DFT results

Task: estimate the DFT (PBEsol) result for the (110) surface of Y₄HfN₅ [I4/m] (slab thickness = 16.0 Å).
Answer: density of states N(E) averaged over approximately E_F ± 0.2 eV 0.183 states/eV per atom

Q: What does HSE06 hybrid DFT give for the V(Au)× defect in PdAu [C2/m] (36-site supercell)?
A: The density of states N(E) averaged over approximately E_F ± 0.4 eV is 0.536 states/eV per atom.

Q: What does DFT (PBEsol) give for the (101̄0) surface of MAX-phase Hf₂AlC (slab thickness = 11.2 Å)?
A: The specific surface energy is 2.64 J m⁻².

Task: estimate the DFT (PBEsol) result for the Pt(Sn) defect in D019 Ti₃Sn [P6₃/mmc] (16.7% Pt doping) (remark: doubtful: the average over energy may be far from the value at the Fermi level itself, and can even change the other way).
Answer: density of states N(E) averaged over approximately E_F ± 0.4 eV 1.225 states/eV per atom

Task: estimate the HSE06 hybrid DFT result for the (100) surface of BaFeRhP₂ [I4̄m2] (slab thickness = 5.8 Å).
Answer: density of states N(E) averaged over approximately E_F ± 0.2 eV 0.193 states/eV per atom, spin polarisation in the vicinity of the Fermi level -22.12 % and max. atomic spin moment m_s 2.793 μB

As measured, Cs2SnBr4I2 (alloy, Fm-3m) has an optical gap of 1.63 eV (film, UV-vis-NIR absorption edge).
Task: estimate the HSE06 hybrid DFT result for the (100) surface of Cs2SnBr4I2 [I4/mmm] (11.9 Å film).
Answer: computed energy gap 2.19 eV

Q: What does r2SCAN+rVV10+SOC give for ZrAuZn₂ [F4̄3m]?
A: The density of states N(E) averaged over approximately E_F ± 0.2 eV is 0.332 states/eV per atom and the Fermi-surface average of v_F is 6.703 10⁵ m/s.

Q: What does r2SCAN meta-GGA give for a neutral Ti-on-Al antisite (site 4 of 6) in Ti3TaPt2Al6 [Imm2] (24-atom cell)?
A: The mean outward displacement of first-shell atoms from the defect site is -0.004 angstrom and the max. displacement of host atoms is 0.068 angstrom.

Task: estimate the HISS result for the (010) surface of AlBN₂ [Pc] (slab thickness = 5.6 Å).
Answer: computed energy gap 4.41 eV

Q: What does DFT-LDA give for the (010) surface of ordered TlCl₀.₆Br₀.₄ [C2/m] (slab thickness = 8.8 Å) (remark: doubtful: it includes the strain energy of another functional's geometry)?
A: The specific surface energy is 0.23 J m⁻².

Task: estimate the PET-OMat-S (machine-learned potential) result for a neutral Ni vacancy in PtPdNi4 [F-43m] (24-atom cell, from the pure elements).
Answer: formation energy 0.62 eV

Q: What does HSE06 hybrid DFT give for the Ag(Sn)× defect in Nb₄AgSnC₂ [P6̄m2] (32-site supercell)?
A: The density of states N(E) averaged over approximately E_F ± 0.4 eV is 0.399 states/eV per atom.

Task: estimate the DFT (PBEsol) result for the Au(Ir) defect (14-fold site) in MgTi₂CrIr₂Al₂ [P4̄m2] (1 out of 8).
Answer: density of states N(E) averaged over approximately E_F ± 0.4 eV 0.515 states/eV per atom, max. atomic spin moment m_s 1.064 μB and spin polarisation in the vicinity of the Fermi level -0.70 %

Task: estimate the WC result for ZrTaNb₉ [Cm] (remark: doubtful: it includes the strain energy of another functional's geometry).
Answer: ΔH_mix relative to Ta₂Nb₉ (C2/m) and Zr₂Nb₉ (C2/m) 6.023 meV/atom

Measurements on RhSn4 (P3121) find a Debye temperature of 270 K (single crystal, calorimetric, low-temperature specific heat).
Q: What does PET-OMAD-S (machine-learned potential) give for RhSn₄ [Ccce]?
A: The Hill shear modulus is 29.01 GPa, the Young's modulus (Voigt–Reuss–Hill average) is 76.66 GPa, the polycrystalline Poisson's ratio ν (Hill average) is 0.321, the polycrystalline longitudinal elastic wave velocity v_l is 3.605 km/s, the transverse sound velocity v_t of the polycrystalline aggregate is 1.849 km/s and the Debye temperature from elastic constants is 218.1 K.

Task: estimate the DFT (PBEsol) result for InSnVBr₆ [P312].
Answer: max. atomic spin moment m_s 1.998 μB